First-principles data

When CrVO4-type iron(III) phosphate (-2% biaxial strain in the (001) plane) is calculated with DFT (PBEsol), the maximum local spin moment is 3.868 μ_B. When FePO4 (Pnma) is measured, the ordered moment is 4.15 μB (for Fe, at 2 K, by neutron diffraction, on a powder). We ran DFT (r2SCAN) on hexagonal PrH$_3$O$_3$ (space group P6$_3$/m, hexagonal) and found that its maximum local spin moment is 1.840 μ_B. We ran DFT (PBE) on tetragonal Sr$_2$TiMnO$_6$ (space group P4/mmm, tetragonal) (remark: not the ground state) and found that its maximum local spin moment is 2.575 μ_B. We ran revPBE on Mg3VO4 (space group Pm-3m) and found that its maximum local spin moment is 2.495 μ_B. We ran DFT (PBE) on BaSr2Ru3O9 (space group Cmmm) (-4.5% biaxial strain in the (100) plane, other dimensions held) (remark: doubtful) and found that its maximum local spin moment is 0.915 μ_B. We ran DFT (PBE) on tetragonal LiNd$_2$AgAs$_4$ (space group P-4m2, tetragonal) and found that its maximum local spin moment is 2.907 μ_B. We ran DFT (r2SCAN) on ferrotapiolite (ferrous tantalate) (spins alternating (001) planes) and found that its maximum local spin moment is 3.664 μ_B and its energy relative to the ferromagnetically initialized state is 6.07 meV per Fe atom. Experimentally, FeTa2O6 (P42/mnm) has an ordered moment of 4.08 μB (for Fe). When Cu2VSiO5 (space group P21) is calculated with PBE+U, the maximum local spin moment is 1.860 μ_B. We ran rSCAN on rhombohedral CaLa$_2$FeO$_6$ (space group R-3, rhombohedral) (on the lattice of SrLa2FeO6) and found that its maximum local spin moment is 3.433 μ_B. When rhombohedral ScZn$_3$CrO$_6$ (space group R3m, rhombohedral) is calculated with DFT (r2SCAN), the maximum local spin moment is 2.900 μ_B. When orthorhombic Ba$_4$Cr$_6$WO$_{16}$ (space group Fmm2, orthorhombic) is calculated with DFT (r2SCAN), the maximum local spin moment is 2.730 μ_B. We ran DFT (r2SCAN) on hexagonal MgMn$_6$Sn$_6$ (space group P6/mmm, hexagonal) and found that its maximum local spin moment is 2.934 μ_B. Experiment gives it an ordered moment of 2.32 μB (powder, for Mn, 2 K, neutron diffraction). When Cs6V2O7 (space group P21/c) is calculated with DFT (r2SCAN), the maximum local spin moment is 0.870 μ_B. When low-temperature 2H-barium manganese trioxide (+1% uniaxial strain along [0001]) is calculated with DFT (PBE), the maximum local spin moment is 2.671 μ_B. When BaMnO3 (P63cm) is measured, the ordered moment is 1.31 μB (for Mn, at 1.7 K, by neutron diffraction, on a powder). When VNbO4 (space group P21) is calculated with DFT (r2SCAN), the maximum local spin moment is 1.486 μ_B. When monoclinic CuCrO$_2$ (copper(I) chromite) (space group C2/m, monoclinic) (on the lattice of PdCrO2) is calculated with DFT (PBE), the maximum local spin moment is 2.607 μ_B. In experiments on unstrained CuCrO2 (R-3m), the ordered moment is 2.8 μB (single crystal, for Cr, 5 K, neutron diffraction). We ran DFT (r2SCAN) on rhombohedral GdTlSeTe (space group R3m, rhombohedral) and found that its maximum local spin moment is 7.000 μ_B. When La2NiHfO6 (space group P4/mmm) is calculated with DFT (PBEsol) (remark: doubtful), the maximum local spin moment is 0.457 μ_B. We ran DFT (r2SCAN) on monoclinic Mg$_3$MnGe$_2$O$_8$ (space group P2$_1$/c, monoclinic) and found that its maximum local spin moment is 4.540 μ_B. When As2FeAlO6 (space group R3m) is calculated with DFT (LDA), the maximum local spin moment is 3.651 μ_B. We ran DFT (LDA) on RhPt2Pd2Au3 (space group P2/m) (-2% biaxial strain in the (001) plane) (remark: doubtful) and found that its maximum local spin moment is 0.000 μ_B. We ran DFT (r2SCAN) on monoclinic Cr$_2$MnAl$_3$O$_9$ (space group P2$_1$, monoclinic) and found that its maximum local spin moment is 3.660 μ_B. When tetragonal MgFe$_2$O$_4$ (magnesium ferrite) (space group I4$_1$/amd, tetragonal) (-1.6% uniaxial strain along [100]) is calculated with DFT (PBEsol), the maximum local spin moment is 3.706 μ_B, the elastic strain energy is 1.461 meV per atom and the longitudinal stress in uniaxial tension (+) or compression (−) is -2.401 GPa. When MgFe2O4 (spinel, Fd-3m) is measured, the ordered moment is 2.48 μB (for Fe, Fe3+ on octahedral B site, 14 mol% Mg on A sites, neutron diffraction). We ran PBE+U on hexagonal Sr$_3$Cr$_2$MoO$_9$ (space group P6$_3$/mmc, hexagonal) and found that its maximum local spin moment is 2.830 μ_B. When cubic V$_2$Ir$_2$O$_7$ (space group Fd-3m, cubic) is calculated with DFT (r2SCAN), the maximum local spin moment is 1.870 μ_B. We ran rev-vdW-DF2 on rhombohedral Mn$_2$P$_2$S$_3$Se$_3$ (space group R3, rhombohedral) (+1% biaxial strain in the (0001) plane) and found that its maximum local spin moment is 4.158 μ_B, its elastic strain energy is 1.512 meV per atom and its avg. in-plane stress (+ = tension) is 1.191 GPa. In the lab, unstrained MnPS1.5Se1.5 (alloy, layered rhombohedral, MnPSe3 type, R-3) shows an ordered moment of 4.37 μB (for Mn, 15 K, neutron magnetic PDF). When Ba3Fe2O5 (space group Immm) is calculated with DFT (r2SCAN), the maximum local spin moment is 3.550 μ_B. When Cu2SeSO8 (space group No. 38) (-3% biaxial (001) strain at constant perpendicular cell length) is calculated with DFT (PBEsol), the maximum local spin moment is 0.648 μ_B, the elastic strain energy is 14.13 meV per atom and the avg. in-plane stress (+ = tension) is -6.497 GPa. When rhombohedral MnPSe$_3$ (manganese selenophosphate) (space group R-3, rhombohedral) (at 8 GPa) is calculated with rev-vdW-DF2, the maximum local spin moment is 3.834 μ_B. As measured, MnPSe3 (R-3) has an ordered moment of 4.67 μB (for Mn, give or take 0.15, at 15 K, by neutron total scattering, on a powder). We ran PBE+U on monoclinic Li$_4$Cr$_3$FeO$_8$ (space group C2, monoclinic) and found that its maximum local spin moment is 4.260 μ_B. We ran DFT (LDA) on trigonal Mn$_2$Sb$_2$Te$_5$ (space group P-3m1, trigonal) (spins alternating (10-11) planes) and found that its maximum local spin moment is 4.165 μ_B. When orthorhombic KCoInF$_6$ (space group Imma, orthorhombic) is calculated with PBE+U, the maximum local spin moment is 2.800 μ_B.